First-principles data

Q: What does hybrid DFT (HSE06) give for K2MgPdF6 (C2/m, #12)?
A: The calculated direct gap Eg^dir is 4.17 eV.

Task: estimate the hybrid DFT (HSE06) result for NaBi3O4I2 (Cm).
Answer: calculated direct gap Eg^dir 2.76 eV and calculated density 7.43 g/cc

As measured, Sr2GeS4 (monoclinic, P21/m) has a density of 3.51 g/cm³.
Q: What does r2SCANh give for Sr2GeS4 (P21)?
A: The calculated direct gap Eg^dir is 3.69 eV and the calculated density is 3.49 g/cc.

Task: estimate the hybrid DFT (HSE06) result for S3O8 (P1, #1).
Answer: calculated direct gap Eg^dir 6.55 eV

Task: estimate the DFT (r2SCAN) result for SrScO(BO3) (Pnma, #62).
Answer: calculated direct gap Eg^dir 4.61 eV

As measured, AgTaO3 (perovskite type) has a density of 9.244 g/cm³ (X-ray cell volume).
Q: What does hybrid DFT (HSE06) give for AgTaO3 (R-3c, #167)?
A: The calculated direct gap Eg^dir is 3.60 eV, the calculated density is 9.20 g/cc and the energy above the lowest-energy combination of other phases is 8 meV atom⁻¹.

Q: What does DFT (r2SCAN) give for NiPS4 (P-1)?
A: The calculated direct gap Eg^dir is 0.56 eV.

Task: estimate the hybrid DFT (HSE06) result for BaNbO2N (Pmma, #51).
Answer: calculated direct gap Eg^dir 1.13 eV and calculated density 6.67 g/cc

In experiments on Li4WO5 (P-1), the optical gap is 4.12 eV (powder, absorption onset in UV-Vis diffuse reflectance).
Task: estimate the r2SCAN+U result for Li4WO5 (C2/m, #12).
Answer: calculated direct gap Eg^dir 3.53 eV

Task: estimate the hybrid DFT (HSE06) result for HfI2 (P21/m, #11).
Answer: calculated direct gap Eg^dir 0.90 eV

In experiments on RhAsS (pyrite type, Pa-3), the density is 7.22 g/cm³ (298 K, X-ray density).
Q: What does r2SCANh give for RhAsS (P213, #198)?
A: The calculated direct gap Eg^dir is 2.28 eV and the calculated density is 7.19 g/cc.

Q: What does hybrid DFT (HSE06) give for InCrS3 (R3c, #161)?
A: The calculated direct gap Eg^dir is 1.74 eV.

Q: What does hybrid DFT (HSE06) give for BiAsO4 (I41/a, #88)?
A: The calculated direct gap Eg^dir is 4.47 eV.

Q: What does hybrid DFT (HSE06) give for orthorhombic PdSe2?
A: The calculated direct gap Eg^dir is 1.24 eV.

Experimentally, La2SiO4Se (Pbcm) has a density of 5.813 g/cm³ (orthorhombic, single crystal, 111 K, calculated from X-ray cell).
Task: estimate the hybrid DFT (HSE06) result for La2SiO4Se (Pbcm).
Answer: calculated direct gap Eg^dir 3.83 eV, calculated density 5.77 g/cc and energy above the lowest-energy combination of other phases -24 meV atom⁻¹

Task: estimate the hybrid DFT (HSE06) result for K2UTiO6 (C2/m, #12).
Answer: calculated direct gap Eg^dir 3.69 eV